First-principles data

NbAg [R3̄m, #166] / r²SCAN / density: 9.477 g cm⁻³ / mean nearest-neighbor separation: 2.832 Å / cell parameter a: 2.832 Å / c-axis lattice parameter: 15.20 Å / minimum nearest-neighbour distance for Ag: 2.832 Å
Al₂SbP [Ima2, #46] / PBEsol / density: 3.488 g cm⁻³ / mean nearest-neighbor separation: 2.455 Å / cell parameter a: 8.218 Å / unit-cell edge length b: 8.238 Å / c-axis lattice parameter: 11.63 Å
CsCl-type AuMg / PBEsol / density: 10.64 g cm⁻³ / mean nearest-neighbor separation: 2.820 Å / cell parameter a: 3.256 Å / mean distance d_avg of the 8 nearest atoms from the Mg site: 2.820 Å; vs expt.: a = 3.259 Å (CsCl type)
NbMoS₂Se₂ [P3m1, #156] / PBE+D3(BJ) / density: 5.952 g cm⁻³ / mean nearest-neighbor separation: 2.475 Å / cell parameter a: 3.287 Å / c-axis lattice parameter: 12.26 Å / mean distance d_avg of the 6 nearest atoms from the Nb site: 2.515 Å
Fe₂Ir₃PdNi₂ [Pmm2, #25] / PBE (remark: not the ground state) / density: 14.36 g cm⁻³ / mean nearest-neighbor separation: 2.607 Å / cell parameter a: 3.771 Å / unit-cell edge length b: 3.786 Å / c-axis lattice parameter: 7.386 Å / mean distance d_avg of the 12 nearest atoms from the Ir site: 2.659 Å
MnNiAgCd [P4mm, #99] / PBE (remark: doubtful) / density: 8.707 g cm⁻³ / c-axis lattice parameter: 5.808 Å
rock-salt ZrN [Fm3̄m, #225] / PBEsol / density: 7.415 g cm⁻³ / mean nearest-neighbor separation: 2.276 Å / cell parameter a: 4.551 Å / mean distance d_avg of the 6 nearest atoms from the Zr site: 2.276 Å; vs expt.: density 7.32 g/cm³ (theoretical density), a = 4.576 Å (cubic, combustion-synthesized powder)
Pt₂Cu₂InAl [P6̄m2, #187] / PBE / density: 12.16 g cm⁻³ / mean nearest-neighbor separation: 2.564 Å / cell parameter a: 4.332 Å / c-axis lattice parameter: 5.540 Å / average first-shell bond length around the Pt site: 2.689 Å
TiGe [F-43m] / PBE / density: 4.011 g cm⁻³ / mean nearest-neighbor separation: 2.530 Å / cell parameter a: 5.843 Å / mean distance d_avg of the 4 nearest atoms from the Ti site: 2.530 Å; vs expt.: TiGe (orthorhombic, Pmm2): density 5.86 g/cm³
Ni₆SbSe₂ [I4mm, #107] / LDA (remark: doubtful) / density: 8.808 g cm⁻³
corundum-type Ti2O3 [R-3c] / PBEsol / density: 4.679 g cm⁻³ / mean nearest-neighbor separation: 1.999 Å / cell parameter a: 5.044 Å / c-axis lattice parameter: 13.89 Å / mean distance d_avg of the 6 nearest atoms from the Ti site: 2.028 Å; vs expt.: density 4.574 g/cm³ (X-ray), a = 5.158, c = 13.611 Å (corundum, 296 K)
Ga₂TeS [R3̄m, #166] / PBEsol / density: 5.963 g cm⁻³ / mean nearest-neighbor separation: 2.706 Å / cell parameter a: 3.903 Å / c-axis lattice parameter: 18.94 Å / mean distance d_avg of the 6 nearest atoms from the Ga site: 2.755 Å
α-V₂O₅ [Pmmn, #59], at 5 gigapascals / PBE / density: 3.543 g cm⁻³ / mean nearest-neighbor separation: 1.696 Å / minimum nearest-neighbour distance for V: 1.592 Å; vs expt.: V2O5 (orthorhombic, Pmmn) at ambient pressure: density 3.35 g/cm³
SmY [P6₃/mmc, #194] / PBEsol (remark: not the ground state) / density: 6.173 g cm⁻³ / mean nearest-neighbor separation: 3.568 Å / cell parameter a: 3.573 Å / c-axis lattice parameter: 11.65 Å / mean distance d_avg of the 12 nearest atoms from the Y site: 3.570 Å
SrBiNO₂ [I4/mcm, #140] / PBEsol / density: 7.653 g cm⁻³ / mean nearest-neighbor separation: 2.238 Å / cell parameter a: 5.923 Å / c-axis lattice parameter: 8.476 Å / mean distance d_avg of the 6 nearest atoms from the Bi site: 2.156 Å
Fe₃AlB [Pm3̄m, #221] / PBE / density: 6.133 g cm⁻³ / mean nearest-neighbor separation: 2.066 Å / cell parameter a: 3.817 Å / mean distance d_avg of the 2 nearest atoms from the Fe site: 1.908 Å
CuPt-ordered InGaSb2 [R3m] / PBEsol / density: 5.624 g cm⁻³ / mean nearest-neighbor separation: 2.694 Å / cell parameter a: 4.466 Å / c-axis lattice parameter: 21.95 Å / minimum nearest-neighbour distance for Ga: 2.647 Å
RbScRu2O6 [I-42m] / PBEsol / density: 6.221 g cm⁻³ / mean nearest-neighbor separation: 2.043 Å / cell parameter a: 5.524 Å / c-axis lattice parameter: 7.499 Å / mean distance d_avg of the 20 nearest atoms from the Rb site: 2.998 Å
CoCu [Pm3̄m, #221], at 10 gigapascals / PBEsol / density: 9.790 g cm⁻³ / mean nearest-neighbor separation: 2.381 Å / minimum nearest-neighbour distance for Cu: 2.381 Å
Ba2ZrTiO6 [Fm-3m], +1% uniaxial strain along [110] / PBEsol / density: 6.241 g cm⁻³ / mean nearest-neighbor separation: 2.168 Å / d_min(Ti–first shell): 1.971 Å / maximum first-shell bond length around titanium: 1.985 Å / mean transverse normal strain: -0.244 %
cubic elpasolite Cs₂KYF₆ / LDA / density: 4.360 g cm⁻³ / mean nearest-neighbor separation: 2.389 Å / cell parameter a: 9.180 Å / mean distance d_avg of the 6 nearest atoms from the K site: 2.457 Å; vs expt.: a = 9.455 Å (single crystal, 293 K, single-crystal X-ray diffraction)
A15 Mo₃Si [Pm3̄n, #223] / r²SCAN / density: 9.001 g cm⁻³ / mean nearest-neighbor separation: 2.515 Å / cell parameter a: 4.885 Å / mean distance d_avg of the 14 nearest atoms from the Mo site: 2.839 Å; vs expt.: density 8.97 g/cm³ (cubic, theoretical density), a = 4.886 Å (diffraction)
ScCo₂ [Fd3̄m, #227] / PBE / density: 6.588 g cm⁻³ / mean nearest-neighbor separation: 2.579 Å / cell parameter a: 6.899 Å / mean distance d_avg of the 6 nearest atoms from the Co site: 2.439 Å; vs expt.: a = 6.928 Å (MgCu2 type)
HgPbTe2 [P4/mmm] / PBEsol / density: 9.075 g cm⁻³ / mean nearest-neighbor separation: 3.109 Å / cell parameter a: 4.417 Å / c-axis lattice parameter: 6.219 Å / mean distance d_avg of the 6 nearest atoms from the Te site: 3.119 Å
ZnCdGa4O8 [F-43m], -3% biaxial strain in the (001) plane / PBEsol / density: 6.454 g cm⁻³ / mean nearest-neighbor separation: 1.981 Å / d_min(Zn–first shell): 2.001 Å / maximum first-shell bond length around zinc: 2.001 Å / perpendicular strain ε⊥ along the (001) normal: 4.013 %
Mn₂CoPt [P4/mmm, #123] / r²SCAN / density: 11.33 g cm⁻³ / mean nearest-neighbor separation: 2.549 Å / cell parameter a: 2.955 Å / c-axis lattice parameter: 6.109 Å / mean distance d_avg of the 8 nearest atoms from the Pt site: 2.673 Å
Al₂PAs [R3m, #160] / PBE / density: 2.995 g cm⁻³ / mean nearest-neighbor separation: 2.410 Å / cell parameter a: 3.972 Å / c-axis lattice parameter: 19.46 Å / mean distance d_avg of the 4 nearest atoms from the Al site: 2.433 Å
Au₄In₅Ga₃ [P4̄3m, #215] / r²SCAN / density: 9.835 g cm⁻³ / mean nearest-neighbor separation: 2.764 Å / cell parameter a: 6.425 Å / mean distance d_avg of the 8 nearest atoms from the Au site: 2.783 Å
PbSnSe₂ [R3̄m, #166] / LDA / density: 7.594 g cm⁻³ / mean nearest-neighbor separation: 2.964 Å / cell parameter a: 4.212 Å / c-axis lattice parameter: 20.66 Å / mean distance d_avg of the 6 nearest atoms from the Se site: 2.980 Å
BaSrHf₂Pd₄Bi₄ [R3m, #160] / PBEsol / density: 9.921 g cm⁻³ / mean nearest-neighbor separation: 2.766 Å / cell parameter a: 4.628 Å / c-axis lattice parameter: 49.92 Å / average first-shell bond length around the Pd site: 2.820 Å
CuAuRe₂O₈ [I4̄, #82] / PBEsol / density: 8.194 g cm⁻³ / mean nearest-neighbor separation: 1.832 Å / cell parameter a: 5.489 Å / c-axis lattice parameter: 10.23 Å / mean distance d_avg of the 8 nearest atoms from the Cu site: 2.445 Å
Fe₃BiO₈ [R3̄m, #166] / PBE / density: 5.584 g cm⁻³ / mean nearest-neighbor separation: 1.928 Å / cell parameter a: 5.621 Å / c-axis lattice parameter: 16.45 Å / mean distance d_avg of the 6 nearest atoms from the Fe site: 1.897 Å